Simulation summary

| crystal | space group | case | theory | remark | result | measured |
|---|---|---|---|---|---|---|
| KBaTi2O6 | Pmm2 | - | MACE-MPA-0 (machine-learned potential) | - | cell volume per atom 12.9 Å^3/atom | - |
| Cu2SiO3 | Cmc2_1 | +0.8% (100) biaxial strain | rVV10 | - | a-axis length 9.264 Å; b-axis length 6.451 Å; unit-cell parameter c 5.363 Å; calculated density 4.211 g/cm^3; average nearest-neighbor distance 1.733 Å; shortest Cu nearest-neighbour distance 1.906 Å | - |
| MgCd2ZnSe4 | P-42m | - | PET-OMAD-S (machine-learned potential) | - | elastic stiffness c44 24.83 GPa; Poisson's ratio (Voigt–Reuss–Hill average) 0.350; polycrystalline longitudinal sound velocity 3.869 km s⁻¹; aggregate shear-wave velocity VS 1.857 km s⁻¹; Debye characteristic temperature from elastic data 209.6 K | - |
| Sr4Te3 | R-3m | uniaxial [11-20] strain of -1% | DFT (r2SCAN) | - | lowest q = 0 optical phonon frequency ν_opt (minus sign if imaginary) 37.74 cm⁻¹ | - |
| A15 V3Ir | - | +2.4% (111) biaxial strain | hybrid DFT (HSE06) | - | cell volume per atom 13.6 Å^3/atom | unstrained V3Ir (Pm-3n): volume = 13.70 Å³/atom (diffraction) |
| Ti3Ir2PdAl3 | P-62m | - | hybrid DFT (HSE06) | without LO-TO splitting | highest-frequency Γ mode without LO–TO splitting 379 cm⁻¹ | - |
| Ca2PdAgP2 | P-6m2 | - | DFT (r2SCAN) | - | basal-plane resistivity due to electron-phonon scattering at 300 K 11.25 μΩ-cm; λe-ph 0.253; mean free path of electrons at 300 K 16.57 nm | - |
| 2H-SnS2 | P-3m1 | - | N12-SX | - | calculated Eg^dir 2.795 eV | smallest direct gap = 2.88 eV (CdI2 type, single crystal, forbidden direct transitions, optical absorption) |
| wolframite InTaO4 | P2/c | - | HSE12s | without LO-TO splitting | highest-frequency Γ mode without LO–TO splitting 853 cm⁻¹ | highest zone-centre phonon = 829 cm⁻¹ (powder, Raman scattering) |
| Mg2Zn2S3Te | Cmmm | - | AM05 | without LO-TO splitting | highest-frequency Γ mode without LO–TO splitting 298 cm⁻¹ | - |
| ZnAs2 | Pna2_1 | - | r2SCAN+rVV10 | - | formation energy from the elements -0.19 eV per atom | ZnAs2 (P21/c): formation enthalpy = -73.61 kJ/mol (emf of a molten-salt cell) |
| Ga7As4Sb3 | R3m | at 4 GPa | DFT (r2SCAN) | - | a-axis length 4.075 Å; unit-cell parameter c 69.95 Å; calculated density 5.711 g/cm^3; average nearest-neighbor distance 2.452 Å; shortest As nearest-neighbour distance 2.409 Å; maximum distance from As to its first-shell neighbors 2.468 Å | - |
| NbFeSb | F-43m | - | GW (G0W0 from PBEsol) | - | calculated E_gap 0.38 eV | band gap = 0.51 eV (at an unstated temperature, from high-temperature transport measurements) |
| chalcopyrite ZnGeP2 | - | -1.5% (001) biaxial strain | DFT-PBEsol | - | calculated Eg^dir 1.355 eV | unstrained ZnGeP2 (chalcopyrite, I-42d): smallest direct gap = 2.37 eV (298 K) |
| ordered GeS0.5Se0.5Te | C2 | - | DFT (r2SCAN) | - | hole effective mass mh* harmonically averaged over directions 0.335 m₀ | - |
| Ba2LaPdO6 | Fm-3m | - | DFT-PBEsol | - | formation energy from the elements -2.18 eV per atom | - |
| ordered CsYMg0.5Cd0.5Se3 | Amm2 | same cell size and shape as Cs2Y2MgZnSe6 | hybrid DFT (HSE06) | - | calculated Eg^dir 3.318 eV | - |
| Na2SnZrSe3S | Pm | - | DFT (r2SCAN) | - | cell volume per atom 24.2 Å^3/atom | - |
| α-AgGaO2 | R-3m | shear strain of +4.5% between the [11-20] and [0001] directions | hybrid DFT (HSE06) | without LO-TO splitting | highest-frequency Γ mode without LO–TO splitting 673 cm⁻¹ | unstrained AgGaO2 (3-layer polytype, R-3m): highest zone-centre phonon = 674 cm⁻¹ (powder, Raman) |
| HfSSe | Pnma | - | SevenNet-l3i5 (machine-learned potential) | - | formation energy from the elements -1.37 eV per atom | - |
| AgCuGa2Te2S2 | C2 | - | PBE0 | - | calculated E_gap 1.70 eV | - |
| Mg2Y3Al | P-3m1 | - | LDA (VWN)+SOC | - | calculated E_gap 0.00 eV | - |
| ZrWMo | I4mm | - | DFT (r2SCAN) | - | calculated density 11.63 g/cm^3; average nearest-neighbor distance 2.762 Å; a-axis length 3.227 Å; unit-cell parameter c 10.18 Å; mean bond length between the W site and its 13 nearest neighbours 2.973 Å | - |
| CsRbTe | F-43m | - | PET-OMAD-S (machine-learned potential) | without LO-TO splitting | highest-frequency Γ mode without LO–TO splitting 77 cm⁻¹ | - |
| AgInAt4 | I-4 | - | PET-MAD-S 1.6 (machine-learned potential) | - | formation energy from the elements -0.50 eV per atom | - |
| ordered Zn0.25Hg0.75Se | Amm2 | - | DFT-PBEsol | - | calculated E_gap 0.00 eV | - |
| ordered ZnGe0.5Si0.5P2 | I-4 | - | optB88-vdW | - | hole effective mass mh* harmonically averaged over directions 0.269 m₀ | - |
| ordered Mg0.5Zn0.5PbTe2 | R3m | - | DFT (r2SCAN) | without LO-TO splitting | highest-frequency Γ mode without LO–TO splitting 259 cm⁻¹ | - |
| HgZn2STe2 | I-4m2 | - | DFT (r2SCAN) | - | cell volume per atom 27.4 Å^3/atom | - |
| Cd4Bi6O13 | Amm2 | - | MACE-MPA-0 (machine-learned potential) | - | bulk elastic modulus 57 GPa | - |
| KSnP | R3m | - | DFT (LDA) | - | hole effective mass mh* harmonically averaged over directions 0.337 m₀ | - |
| PtS6F2 | C2/m | - | rVV10 | - | formation energy from the elements -0.54 eV per atom | - |